Simulation summary

With HISS, we obtain for SrAg₅ in F4̄3m, #216 (remark: without LO-TO splitting) a maximum zone-center phonon frequency (no LO-TO splitting) of 202 1/cm. With r2SCAN, we obtain for RbLi2YCl6 in R-3 (+3.6% shear strain between [0001] and [1-100]) (remark: without LO-TO splitting) a maximum zone-center phonon frequency (no LO-TO splitting) of 320 1/cm. In the lab, Si0.5Ge0.5 (diamond-type random alloy, Fd-3m) shows a highest zone-centre phonon of 490 cm⁻¹ (film, 300 K, Raman scattering). With r2SCAN, we obtain for ordered Si₀.₅Ge₀.₅ in R3̄m, #166 (+2% biaxial strain in the (11-20) plane) (remark: without LO-TO splitting) a maximum zone-center phonon frequency (no LO-TO splitting) of 481 1/cm. With HSE06, we obtain for Ca₂SnO₄ in Pbam, #55 (-1.5% biaxial strain in the (001) plane) (remark: without LO-TO splitting) a maximum zone-center phonon frequency (no LO-TO splitting) of 649 1/cm. With PET-OMAD-S (machine-learned potential), we obtain for MgIr₂Ga in P4/mmm, #123 (+1.5% biaxial strain in the (100) plane, other dimensions held) (remark: without LO-TO splitting) a maximum zone-center phonon frequency (no LO-TO splitting) of 344 1/cm. With HSE06, we obtain for YMnAl₂ in Cmcm, #63 (remark: without LO-TO splitting) a maximum zone-center phonon frequency (no LO-TO splitting) of 356 1/cm. Calculations on VGeP in P4/nmm with PET-MAD-S 1.6 (machine-learned potential) (remark: without LO-TO splitting) yield a maximum zone-center phonon frequency (no LO-TO splitting) of 385 1/cm. With PET-OMat-S (machine-learned potential), we obtain for Cd3Mg2SeTe4 in R3m (remark: without LO-TO splitting) a maximum zone-center phonon frequency (no LO-TO splitting) of 267 1/cm. Calculations on Ni3N in P6322 with r2SCAN (remark: without LO-TO splitting) yield a maximum zone-center phonon frequency (no LO-TO splitting) of 623 1/cm. Experimentally, unstrained TaS2 (2H, P63/mmc) has a highest zone-centre phonon of 400 cm⁻¹ (Raman spectroscopy). Calculations on 4Hb-TaS2 in P63/mmc (-0.5% biaxial strain in the (0001) plane) with r2SCAN+D3(BJ) (remark: without LO-TO splitting) yield a maximum zone-center phonon frequency (no LO-TO splitting) of 402 1/cm. Calculations on ordered Cd₀.₂₅Zn₀.₇₅O in P4̄m2, #115 (-0.5% uniaxial strain along [001]) with r2SCAN (remark: without LO-TO splitting) yield a maximum zone-center phonon frequency (no LO-TO splitting) of 537 1/cm. Calculations on Ti₂Pt₂NiCuAl₂ in P4̄m2, #115 (-3% uniaxial strain along [001], other dimensions held) with PBEsol (remark: without LO-TO splitting) yield a maximum zone-center phonon frequency (no LO-TO splitting) of 363 1/cm.